DFT-PBEsol run on monoclinic InGa3P3As (space group Cm), (001) in-plane biaxial strain of -2% finished: hole effective mass (harmonic mean over directions) = 0.165 m₀, ΔE vs. the undeformed cell = 8.069 meV per atom, average of the two in-plane principal stresses (tension taken as positive) = -2.913 GPa
DFT-PBE run on trigonal Ga5AlN4P2 (space group P3m1) finished: mean atomic volume = 14 Å³/atom
PBE+D3(BJ) run on rhombohedral Sb2Se2Te (space group R3m), (0001) in-plane biaxial strain of +2% finished: ΔE vs. the undeformed cell = 5.583 meV per atom, average of the two in-plane principal stresses (tension taken as positive) = 1.588 GPa
DFT (LDA) run on monoclinic W2Mo2Se3Te5 (space group Pm), (001) plane strained biaxially by +1.5%, remaining dimensions unchanged finished: density of electronic states g(E) within roughly 0.4 eV on either side of the Fermi level = 0.326 states/eV per atom
DFT-PBE run on cubic Pb2SnZrO6 (space group Fm-3m) finished: E_form = -1.9 eV atom⁻¹
DFT-r2SCAN run on hexagonal Ta4NbN5 (space group P-6m2) finished: density of electronic states g(E) within roughly 0.2 eV on either side of the Fermi level = 0.031 states/eV per atom
DFT-r2SCAN run on orthorhombic SnGeSi2O8 (space group Pmmm) finished: hole effective mass (harmonic mean over directions) = 1.531 m₀
DFT-PBEsol run on tetragonal TiTaRu2 (space group P4/mmm), uniaxially strained by +1% along [001], zero transverse strain finished: density of electronic states g(E) within roughly 0.2 eV on either side of the Fermi level = 0.790 states/eV per atom, average vF = 3.243 10⁵ m/s, ΔE vs. the undeformed cell = 1.196 meV per atom, stress along the uniaxial loading direction (positive for tension) = 3.169 GPa
DFT-PBEsol run on Ca5OS4 (space group I4/mmm) finished: E_form = -2.3 eV atom⁻¹
DFT (LDA) run on Rb2PdC2 (space group P-3m1) finished: theoretical direct band gap = 1.608 eV [experiment: smallest direct gap = 2.77 eV (powder, diffuse reflectance)]
DFT-PBE run on tetragonal Li2VS2 (space group P-4m2) finished: mean atomic volume = 19 Å³/atom
optB86b-vdW run on tetragonal GaCu2Zn (space group P4/mmm) finished: mean atomic volume = 13 Å³/atom